| Compound | Symmetry | Case | experimental value | Functional | Result |
|---|---|---|---|---|---|
| rhombohedral Sc2GaAl2N5 | R-3m, No. 166 | neutral scandium on the aluminum site (Sc(Al)), 40-atom cell | - | HSE06 | computed widest gap near the Fermi level 2.262 eV; computed gap between filled and empty levels 2.262 eV |
| hexagonal GST-147 | - | niobium incorporated on the antimony sublattice (Nb(Sb)) (site 2 of 2), 1 in 16 | GeSb4Te7 (amorphous): optical gap = 0.5 eV (film, optical transmission) | PBE0 | computed widest gap near the Fermi level 0.811 eV; net spin moment of the cell 2 μB; largest spin moment on one atom 1.571 μB |
| rhombohedral Na4AgI5 | R-3m, No. 166 | - | - | vdW-DF3-opt2 | computed widest gap near the Fermi level 2.439 eV; computed gap between filled and empty levels 2.439 eV |
| tetragonal SrTiO3 | I4/mcm | Rh substituting for Sr, 1 in 8 | undoped SrTiO3 (I4/mcm): band gap = 3.2 eV (single crystal, 4.2 K, spectroscopic ellipsometry) | DD-r2SCANH | computed widest gap near the Fermi level 3.238 eV; computed gap between filled and empty levels 3.238 eV; net spin moment of the cell 3 μB; largest spin moment on one atom 2.399 μB |
| HfSnS4 | - | P substituting for S (next to 1 Hf and 2 Sn) in a sheet, 12.5% P | - | HISS | computed widest gap near the Fermi level 1.657 eV; computed gap between filled and empty levels 1.657 eV; net spin moment of the cell 1 μB; largest spin moment on one atom 0.535 μB |
| trigonal BaOsTeO6 | P312, No. 149 | neutral neon interstitial (Ne(i)), 27-atom cell | - | SCAN | computed widest gap near the Fermi level 0.418 eV; computed gap between filled and empty levels 0.373 eV |
| orthorhombic TiClI2 | Cmcm, No. 63 | neutral titanium vacancy (V(Ti)), 32-atom cell | - | HSE06+D3(BJ) | computed widest gap near the Fermi level 1.472 eV; computed gap between filled and empty levels 1.472 eV; net spin moment of the cell 4 μB; largest spin moment on one atom 0.920 μB |
| orthorhombic Zn2Cl3Br | Pmm2, No. 25 | cadmium incorporated on the zinc sublattice (Cd(Zn)) (next to 2 Br and 2 Cl), 1 in 8 | - | rVV10 | computed widest gap near the Fermi level 2.477 eV; computed gap between filled and empty levels 2.477 eV |